Calculated properties

| compound | space group | case | observed | theory | result |
|---|---|---|---|---|---|
| Ba₅Rh₆O₁₈ | Im3̄ | - | - | r2SCAN | average 400–700 nm optical absorption per particle volume for a small spherical nanoparticle in water 7.8 μm² per μm³ |
| ScIn2Cl5 | Pnma | - | - | r2SCAN+rVV10, without spin-orbit coupling, over all directions | CBM effective mass 2.54 mₑ |
| Ca₄Rh₃ | C2/c | - | - | r2SCAN | formation energy per atom -0.36 eV atom⁻¹ |
| YSc₂N₃ | Immm | - | - | r2SCAN | density 4.89 g/cm^3; cohesive energy (E_coh) 6.47 eV atom⁻¹ |
| Zn₄TeS₃ | P4̄3m | - | - | HSE06 | theoretical band gap 2.30 eV |
| MgSnAsP | Cc | temperature: 600, bands: hse06, carriers: electrons, doping: 19 | - | perturbation theory (r2SCAN) | optical dielectric constant (AMSET input) 8.8 |
| Tl₂MoF₅ | C2/c | - | - | HSE06 | optical birefringence at a wavelength of 193 nm based on the HSE06 electronic structure 0.224; HSE06 refractive index at 193 nm 2.26 |
| NbZn₂Ga | P4/mmm | - | - | r2SCAN+rVV10 | density 8.22 g/cm^3; E_hull (compound itself excluded from the hull) -24 meV/atom; cohesive energy (E_coh) 3.62 eV atom⁻¹; DOS(EF) 0.20 per eV per atom |
| α-GeS | - | - | smallest direct gap 1.6 eV (single crystal, room-temperature absorption) | HSE06 | theoretical direct gap Eg^dir 1.71 eV |
| AgCuAl₂Se₄ | I4̄ | - | - | HSE06 | theoretical direct gap Eg^dir 2.23 eV |
| Y₂CuSn₆ | Cmmm | - | - | Eliashberg theory (on r2SCAN's linear response, with PBEsol's spin-orbit correction) | r2SCAN electronic specific heat coefficient γ, including any spin-orbit correction 7.14 mJ/(mol K²); Tc (anisotropic Eliashberg, r2SCAN, any SOC correction included) 0.0 K; EPC constant λ 0.31; superconducting Tc within the isotropic approximation to Eliashberg theory 0.0 K; r2SCAN λ⟨ω²⟩ with spin-orbit correction where applied 55 meV²; r2SCAN logarithmically averaged phonon energy ħω_log, with the spin-orbit coupling correction if any 11.6 meV |
| Bi₂OS₂ | P4/nmm | - | - | r2SCAN+rVV10 | volume 21.7 Å^3/atom |